Computed values

| Compound | Space group | Case | Functional | Remark | Result | measured |
|---|---|---|---|---|---|---|
| tin disulfide (SnS2) | Fd-3m, no. 227 | (001) surface, 10.5 Å film | DFT (LDA) | doubtful: it includes the strain energy of another functional's geometry | surface energy γ 0.50 J m⁻² | - |
| In4NP2As(11-20) | R3m, no. 160 | 8.2 Å film | DFT (LDA) | - | theoretical band gap 0.74 eV | - |
| CsCl-type RuHf(110) | - | 9.1 Å film | vdW-DF-cx | - | surface energy γ 2.80 J m⁻² | - |
| Sc5AlN6 | C2/m | - | DFT-PBE | - | ΔHf -1.73 eV/atom | - |
| iron(II) iodide (FeI2) | P-3m1, no. 164 | sheet, 1 layer | DFT-r2SCAN | - | density of states within about 0.2 eV of the Fermi energy 0.978 states/eV per atom; spin polarisation in the vicinity of the Fermi level -100 %; largest atomic spin magnetic moment 3.570 Bohr magnetons | - |
| AlGa2PAs2 | I-4m2, no. 119 | substitutional mercury on the aluminum site, 1 in 5 | rev-vdW-DF2 | doubtful: it includes the strain energy of another functional's geometry | energy of substitution 2.28 eV | - |
| YLuV2O8 (yttrium lutetium vanadium oxide) | I-4, no. 82 | - | PET-OMat-S (machine-learned potential) | - | mean atomic volume 11.9 Å^3/atom | - |
| NaCl-type cesium iodide(110) | - | 13.5 Å film | SCAN | - | CBM depth below vacuum 1.25 eV | CsI (Pm-3m): electron affinity 0.1 eV |
| SnGe (tin germanide) | Imm2, no. 44 | - | DFT-PBE | - | a-axis length 4.391 angstrom; b-axis lattice constant 14.37 angstrom; c 7.601 angstrom; crystal density 5.301 g cm⁻³; nearest-neighbor distance averaged over all atoms 2.606 angstrom; Ge–neighbour distance averaged over the 4 closest atoms 2.638 angstrom | - |
| HInO2 | Pmn21, no. 31 | - | revPBE+D3(BJ) | doubtful: it includes the strain energy of another functional's geometry | ΔHf -1.43 eV/atom | - |
| PbZrS2F2 | - | neutral Zr-on-Pb antisite in a sheet, 24-atom cell | DFT-PBEsol | - | theoretical maximum bandgap in the neighbourhood of the Fermi energy 1.485 eV; theoretical electronic gap between occupied and empty levels 0.000 eV | - |
| tantalum nitride (TaN) | P-62m, no. 189 | (10-10) surface, 16.5 Å film | PET-MAD-S 1.6 (machine-learned potential) | - | surface energy γ 2.85 J m⁻² | - |
| SrAl4 | I4/mmm | neutral Sr vacancy, 25-atom cell | LAK | - | density of states within about 0.4 eV of the Fermi energy 0.242 states/eV per atom | - |
| Al2In3P4As | Cm, no. 8 | neutral vacant indium site (next to 1 As and 3 P), 30-atom cell | DFT-PBE | - | theoretical maximum bandgap in the neighbourhood of the Fermi energy 0.877 eV; theoretical electronic gap between occupied and empty levels 0.000 eV | - |
| hexagonal gadolinium oxide(0001) | - | 17.9 Å film | MACE-MPA-0 (machine-learned potential) | - | surface energy γ 0.79 J m⁻² | - |
| WMo2C3 (tungsten molybdenum carbide) | P-6m2, no. 187 | neutral vacant molybdenum site, 24-atom cell, from the pure elements | DFT-r2SCAN | - | formation enthalpy 6.10 eV | - |
| intermetallic Ag2PdSn(100) | Pmmn, no. 59 | 7.0 Å film | DFT (LDA) | - | WF 4.90 eV | - |
| CdZnSe2 (cadmium zinc selenide) | R3m, no. 160 | (11-20) surface, 8.4 Å film | HSE06@PBE | - | CBM depth below vacuum 4.00 eV | - |
| Ga6As3PN2 | P1 | - | r²SCAN+rVV10 | doubtful: it includes the strain energy of another functional's geometry | ΔHf -0.42 eV/atom | - |
| rhombohedral tungsten disulfide | - | - | DFT (LDA) | - | harmonic mean of the directional hole effective masses 0.576 m_e | WS2 (single layer, P63/mmc): hole mass 0.39 m_e (monolayer, film, 300 K, parabolic fit of ARPES bands) |
| In3GaP4 (indium gallium phosphide) | P-43m, no. 215 | substitutional tellurium on the phosphorus site, 25% Te | DFT-r2SCAN | - | a-axis length 6.012 angstrom; average distance from the dopant site to its 4 nearest neighbors 2.871 angstrom; volume change per atom 11.89 % | - |
| Sn2SiGeSe8 | - | sheet | DFT (LDA) | - | CBM depth below vacuum 5.86 eV | - |
| BeCo2Si (beryllium cobalt silicide) | Fm-3m, no. 225 | (110) surface, 7.5 Å film | DFT-PBEsol | - | density of states within about 0.2 eV of the Fermi energy 0.628 states/eV per atom | - |
| intermetallic AlCu(110) | P4/mmm, no. 123 | 4.0 Å film | RPBE+D3 | - | density of states within about 0.2 eV of the Fermi energy 0.350 states/eV per atom | - |